First-principles data

compound; space group; case; functional; remark; result; measured
nickeline (NiAs); P63/mmc; -; WC; doubtful; average band velocity magnitude at E_F 5.396 10⁵ m/s; -
Li2PtCl6; Fm-3m; -; HSE06@PBE; -; computed energy band gap 2.92 eV; -
Nb₃Al₅; P4/mmm; -; PET-OMat-S (machine-learned potential); -; "elastic tensor component C44 81.96 GPa; ν (Hill average) 0.309"; -
Sc₃Rh₂Au; P3̄m1; -; LDA; -; mean density of states in a window of roughly ±0.4 eV centred on E_F 0.640 states/eV per atom; -
cubic boron arsenide; -; at 5 GPa; PBE; -; effective mass of electrons 0.29 m0; -
wurtzite zinc sulfide; -; -; PBEsol; -; "G_Hill 33.88 GPa; E_Hill 88.96 GPa; elastic tensor component C11 127.0 GPa; elastic tensor component C12 60.72 GPa; elastic tensor component C13 46.91 GPa"; shear modulus = 33.3 GPa (single crystal), Young's modulus = 87.3 GPa (single crystal), C11 = 124 GPa (wurtzite (2H), single crystal, 298 K), C12 = 60 GPa (single crystal, ultrasonic), C13 = 50.9 GPa
CdPbSnSe₃; P3m1; -; HSE03; -; computed E_g^dir 0.506 eV; -
BeZnS2; P3m1; -; WC; -; effective mass of electrons 0.46 m0; -